Simulation summary

compound	symmetry	case	method	remark	result	measured
L10 NiFe	P4/mmm	+3% biaxial strain in the (110) plane, other dimensions held	GGA-PBEsol	-	density of states within about 0.2 eV of the Fermi level 0.647 states/eV per atom; mean Fermi velocity 4.544 10⁵ m/s; spin polarisation near the Fermi level -41.47 %; largest spin moment on one atom 2.654 μB; mean in-plane stress, positive in tension 11.76 GPa	unstrained Fe0.5Ni0.5 (alloy, Fm-3m): ordered moment 2.54 μB (single crystal, for Fe, 300 K, disordered, neutron scattering)
Cs2Ge2Cl3Br3	P-4m2	on the lattice of Cs2Sn2Cl3Br3	GGA-PBE	-	calculated band gap 1.4 eV	-
B1 In1 N2	P3m1	-	GGA-PBEsol	-	density 6.142 g/cm³; mean distance to the nearest neighbour 1.702 Å; lattice constant a 3.040 Å; lattice constant c 5.189 Å; mean distance from the In site to its 4 nearest neighbours 2.077 Å	-
In2 Pb1 Sn1 Sr2	P3m1	-	GGA-PBE	-	formation energy -0.4 eV/atom	-
Ge1 N4 Si2	Pm	-	HSE06@PBE	-	calculated smallest direct gap 5.298 eV	-
Mo1 N3 Ta2	P-6	-	PET-OMat-S (machine-learned potential)	-	elastic constant C44 159.5 GPa	-
As1 B6 N3 P2	Cm	under biaxial strain of +2% in the (001) plane	LDA	-	density of states within about 0.4 eV of the Fermi level 0.031 states/eV per atom	-
ordered CsBr₀.₅I₀.₅	P4/mmm	under biaxial strain of -0.5% in the (001) plane	GGA-PBE	-	strain normal to the (001) plane 0.195 %	-
ordered Cd₀.₅Zn₀.₅Te	P3m1	under biaxial strain of -1.6% in the (0001) plane	GGA-PBE	-	volume 32 Å³/atom	-
B6 Ba1	Pm-3m	-	PET-MAD-S 1.6 (machine-learned potential)	without LO-TO splitting	highest zone-center phonon 984 cm-1	-
ordered Cd₀.₇₅Mg₀.₂₅S₀.₃₇₅Se₀.₆₂₅	R3m	-	PET-OMAD-S (machine-learned potential)	-	elastic constant C44 37.47 GPa; Poisson's ratio (Hill average) 0.292; longitudinal speed of sound in a polycrystal 4.382 km/s; transverse speed of sound in a polycrystal 2.375 km/s; elastic Debye temperature 286.8 K	-
Ge1 Mn1 Te4 Tl2	I-42m	-	GGA-PBE	-	calculated band gap 0.0 eV	-
B1 Cr1 Fe1 Sb1	Pmn2₁	-	PET-OMat-S (machine-learned potential)	-	lowest optical phonon at the zone centre (negative if imaginary) 41.59 cm⁻¹	-
Hf1 Nb1 Se4	-	2D slab	PBEsol+SOC	-	density of states within about 0.2 eV of the Fermi level 0.416 states/eV per atom	-
Ni	Fm-3m	-	GGA-PBE	doubtful	elastic constant C11 281.6 GPa	C11 246.5 GPa (fcc)
Cu3 S4 Sb1	I-43m	-	AM05	-	volume 17 Å³/atom	Cu3 S4 Sb1 (I-42m): volume 19.49 Å³/atom (diffraction)
GeSiO4	C2221	-	r²SCAN	-	bulk modulus 19 GPa	-
Ag1 Cu1 O1	Cmcm	-	GW (G0W0 from PBE)	-	calculated band gap 1.5 eV	-
Cd2 Mg2 Ni1 Zn1	F222	-	r²SCAN	-	longest distance from Cd to its first shell of neighbours 3.502 Å	-
NiAs-type SnCu	-	uniaxially strained by +1% along [0001]	LDA	without LO-TO splitting	highest zone-center phonon 234 cm-1	-
Au4 O1 S1	P-43m	-	revPBE	-	calculated smallest direct gap 1.167 eV	-
ordered Hf₀.₅Zr₀.₅S₀.₅Se₁.₅	P3m1	under biaxial strain of +1.5% in the (0001) plane	GW (G0W0 from PBE)	-	calculated band gap 1.0 eV	-
F4 La1 Rb1	R-3m	under biaxial strain of -0.8% in the (0001) plane	PBE0@PBE	doubtful: the result may have an error that comes from the set-up or the analysis	calculated band gap 11.5 eV	-
Bi1 Cr1 O8 S2	Aem2	-	PBE+U	-	lattice constant a 10.69 Å; lattice constant b 7.220 Å; lattice constant c 8.723 Å	-